Simulation summary

Q: What does HSE06@PBE give for Ge2SeS (space group Pmc21) (biaxially strained by +2.4% in the (001) plane)?
A: The computed smallest direct gap is 1.862 eV.
Experiment gives unstrained Ge2SeS (alloy, Pnma) a smallest direct gap of 1.38 eV (polarised absorption and photoreflectance).

Q: What does PBEsol give for LuVIn (space group Fmm2) ((010) in-plane biaxial strain of +1.5%, no out-of-plane cell relaxation)?
A: The mean distance to the nearest neighbour is 2.908 Å, the shortest distance from Lu to its first shell of neighbours is 2.979 Å and the longest distance from Lu to its first shell of neighbours is 3.652 Å.

Task: estimate the PBE+U result for Ca3Ir2CrO9 (space group Cmcm).
Answer: largest spin moment on one atom 2.860 μB

Q: What does HSE06 give for ScMg2Se3F (space group P-6m2) (+3% biaxial strain in the (0001) plane, other dimensions held)?
A: The computed smallest direct gap is 2.614 eV.